Calculated properties

Compound  Symmetry  Case  Method  Remark  Result  observed
rhombohedral MgZnTeSe  R3m  -  HSE06+D3  -  energy of formation -0.94 eV/atom  -
monoclinic CaNb4O8  Cm  -  r2SCAN+rVV10  -  shear modulus 101 GPa; Young's modulus 256 GPa  -
ZnSiAsP  I212121  -  HSE06  -  volume 20.3 Å³/atom  -
tetragonal Sr5Bi3N  I4/mcm  -  HSE06 with spin-orbit coupling  -  share of Rashba's pattern in the conduction edge's spins in HSE06 0.00 %; valley splitting of the valence edge in HSE06 0.000 meV; excess of the least direct gap over the band gap with spin-orbit coupling in HSE06 0.05 eV  -
hexagonal InGaSe3(11-20) surface  P6_1  -  r2SCAN+rVV10  about 0.3 eV less on a face of like energy  semilocal electron affinity 4.30 eV; semilocal ionisation energy 6.16 eV  -
Rb6OBr4  R-3c  -  r2SCAN  -  density 3.44 g/cm³; energy above competing phases -14 meV/atom; cohesive energy 2.91 eV/atom  -
Fe4Al3  I4/mmm  (001) surface  r2SCAN  -  surface energy 1.33 J/m2  -
hexagonal MgPtCd(10-11) surface  P6_3/mmc  -  r2SCAN  -  surface energy 1.07 J/m2  -
monoclinic lanthanum stannate  C2/m  -  r2SCAN+rVV10, with faces that a learned potential relaxed and DFT didn't  -  formation energy of a 5 nm particle, from slabs that a learned potential relaxed and DFT didn't -2.476 eV per atom  -
MgB  Cmcm  (010) surface  r2SCAN  -  surface energy 0.92 J/m2  -
tetragonal CePd2Si2(103) surface  I4/mmm  -  RPBE  -  adsorption energy of H by RPBE -0.30 eV; adsorption energy of S by RPBE -2.134 eV; adsorption energy of H less that of S by RPBE 1.84 eV  -
Fe2Ge  P-62m  -  r2SCAN  -  density 8.17 g/cm³; energy above competing phases 107 meV/atom; cohesive energy 4.36 eV/atom; states at Fermi level 0.40 per eV per atom  -
cubic dysprosium monoantimonide(100) surface  Fm-3m  -  r2SCAN  -  work function 4.11 eV  -
triclinic OsBe7Ge8As16(1-20) surface  P1  -  r2SCAN  -  surface energy 0.78 J/m2  -
cubic double perovskite Ba2ZnUO6  -  -  HSE06  -  calculated least direct gap 3.60 eV  -
monoclinic indium trifluoride(001) surface  C2/m  -  r2SCAN  -  surface energy 0.06 J/m2  -
rhombohedral Pt2Se3(0001) surface  R-3m  -  RPBE  -  adsorption energy of O by RPBE 2.44 eV; adsorption energy of CO by RPBE -0.01 eV; adsorption energy of O less that of CO by RPBE 2.45 eV  -
hexagonal LaY(10-12) surface  P6_3/mmc  -  r2SCAN  on (10−12), next to La and Y  barrier to splitting gaseous CH4 in r2SCAN 0.693 eV; transition-state energy for splitting CH4 in r2SCAN 0.69 eV; energy of CH4's fragments side by side in r2SCAN -0.95 eV  -
tetragonal Ti5Te4  I4/m  nonmagnetic calculation  r2SCAN+rVV10  -  volume 21.3 Å³/atom  Ti5Te4 (I4/m): volume 21.65 Å³/atom (diffraction)
orthorhombic Ba3Pd2Zn  Pnma  -  r2SCAN  -  energy of formation -0.48 eV/atom  -
tetragonal Zr2TaOs5B2  P4/mbm  -  r2SCAN  -  density 15.75 g/cm³; energy above competing phases -80 meV/atom; cohesive energy 7.86 eV/atom; states at Fermi level 0.31 per eV per atom  -
Ti3InC2  P63/mmc  -  r2SCAN  -  density 5.84 g/cm³; energy above competing phases -16 meV/atom; cohesive energy 6.17 eV/atom; states at Fermi level 0.28 per eV per atom  -
MnPt6Zn5  Cmmm  (131) surface  r2SCAN  -  surface energy 1.74 J/m2  -
orthorhombic BaSm2Te4  Pnma  -  r2SCAN+rVV10  -  bulk modulus 41 GPa  -
CdGa4Sb4Se  R3m  -  r2SCAN+rVV10  -  mean electron mass 0.05 m_e  -
rhombohedral Y2ReAl3  R-3m  -  r2SCAN+rVV10  -  shear modulus 69 GPa; Young's modulus 172 GPa  -
monoclinic NaSbP2S6(10-1) surface  P2_1  -  r2SCAN+rVV10  -  ionization energy 6.33 eV  -
monoclinic Sr3Ga2O6  P2_1/c  -  HSE06  -  calculated least direct gap 4.40 eV; density 4.34 g/cm³; energy above competing phases 47 meV/atom  -
ε-Cu3Sn(010) surface  Cmcm  -  r2SCAN  -  adsorption energy of H2O by r2SCAN -0.29 eV; adsorption energy of NH3 by r2SCAN -0.52 eV; adsorption energy of H2O less that of NH3 by r2SCAN 0.236 eV  -
InAl2N3  Cmc21  (310) surface  r2SCAN  -  surface energy 2.05 J/m2  -
orthorhombic BiMg2O4  Pmna  -  r2SCAN  -  energy of formation -2.06 eV/atom  -
monoclinic Eu11Zn6Sb12  C2/m  -  r2SCAN+rVV10  -  density 7.09 g/cm³; energy above competing phases 0 meV/atom; cohesive energy 3.39 eV/atom; states at Fermi level 0.17 per eV per atom  -